- RuCoNiAl3 [P4mm], under biaxial strain of +1% in the (001) plane: MS-B86bl atomic volume 12.4 Å3/atom
- Ni2CuMg3 [P-3m1]: PBEsol D(E) averaged from about 0.2 eV below to about 0.2 eV above EF 0.480 states/eV per atom, polycrystalline shear modulus in the Voigt-Reuss-Hill approximation 35.78 GPa, modulus of elasticity (Hill average) 94.81 GPa, C11 168.3 GPa, C12 63.07 GPa, C13 40.22 GPa
- TiP2O6F2 [P-3m1], -0.75% biaxial strain in the (0001) plane: DD-RSH-CAM calculated smallest valence-to-conduction band gap at the same k-point 6.815 eV
- La4Cu2O [I4/mmm]: HSE06 C33 89.42 GPa, C44 18.12 GPa, VRH Poisson's ratio 0.333, polycrystalline longitudinal elastic wave velocity vl 3.756 km/s, S-wave velocity of the polycrystalline material 1.881 km/s, Debye temperature from elastic constants 212.5 K
- BaS3 [Cmcm]: PET-OMAD-S (machine-learned potential) atomic volume 29.3 Å3/atom; vs experiment: BaS3 (P21212): volume 24.16 Å³/atom (diffraction)
- SrMgAu2Si2 [P-3m1]: HSEsol+SOC calculated band gap Eg 0.00 eV
- NaCuC2 [P4/mmm], +1% uniaxial deformation along [100], cell otherwise fixed: rev-vdW-DF2 calculated smallest valence-to-conduction band gap at the same k-point 1.042 eV
- Si3As4 [P-43m]: rev-vdW-DF2 E_form 0.01 eV/atom
- Ti2Ru3AgAl2 [I-4m2]: PET-MAD-S 1.6 (machine-learned potential) E_form -0.65 eV/atom
- Lu2Mn3NiSn4 [C222]: PBEsol+DMFT calculated band gap Eg 0.00 eV
- ordered Hf0.5Zr0.5O2 [Pc]: HSE06 calculated band gap Eg 5.59 eV
- Y6BiO12 [R-3], -0.8% [0001] uniaxial strain: HISS atomic volume 13.7 Å3/atom
- zinc-blende AlP [F-43m]: r2SCAN (remark: without LO-TO splitting) highest phonon wavenumber at q = 0 (without LO–TO splitting) 439 1/cm; vs experiment: zone-centre TO phonon 54.5 meV (zincblende)
- ordered LiGaS1.5Se0.5 [C2]: r2SCAN atomic volume 20.8 Å3/atom
- Au3NbTe4 [P-43m]: r2SCAN lowest zone-centre optic mode frequency (negative when imaginary) 36.10 1/cm, direction-averaged lattice contribution to the thermal conductivity at 300 K 2.580 W m⁻¹ K⁻¹, average κL at 300 K (isotopically pure) 2.587 W m⁻¹ K⁻¹
- AlBiSe [P21/m], +1.2% [010] uniaxial strain: LDA calculated band gap Eg 0.71 eV